{"compound": "BaFe₂Se₃", "space_group": "Cmcm", "method": "PBEsol", "mean atomic volume [Å³/atom]": 22, "experiment": "BaFe2Se3 (Pnma): volume 25.21 Å³/atom (300 K, diffraction)"}
{"compound": "YScGaN₃", "space_group": "Cm", "system": "-2% equibiaxial strain in (001)", "method": "PET-OMAD-S (machine-learned potential)", "mean atomic volume [Å³/atom]": 11}